Calculated properties

We ran r²SCAN+rVV10 on a (71-2) slab of Cu2MgIn2S5 (copper magnesium indium sulfide) in Cm and found that its surface energy γ is 0.70 J m-2.
When AuCu3-type YIn3 in Pm-3m is calculated with r²SCAN, the atomic volume is 24.6 Å³/atom. Experimentally, YIn3 (Pm-3m) has a volume of 24.33 Å³/atom (diffraction).
We ran r²SCAN on a (111) slab of LiHfAl6 intermetallic in P4/mmm and found that its surface energy γ is 1.26 J m-2.
When Fe2Co4GaSi in P4/mmm is calculated with r²SCAN, the atomic volume is 11.2 Å³/atom.
When a neutral vacancy on the Pt sublattice in LaPt3Ga2 intermetallic in P6/mmm is calculated with r²SCAN with the RPA's correction, the V_Pt formation energy (RPA-corrected) is 2.06 eV.
We ran r²SCAN on Ti4SnSi7 in P-1 and found that its net magnetization is 0.00 μB per atom.
When Sr3MnTi2O9 in P-3m1 is calculated with r²SCAN+U, the formation energy is -3.16 eV per atom.
We ran r²SCAN on iron monoaluminide (FeAl) in P4/mmm and found that its mass density is 5.44 g/cm³, its energy relative to competing phases is 45 meV atom⁻¹ and its cohesive energy (E_coh) is 4.33 eV per atom. In the lab, FeAl (Pm-3m) shows a density of 5.56 g/cm³.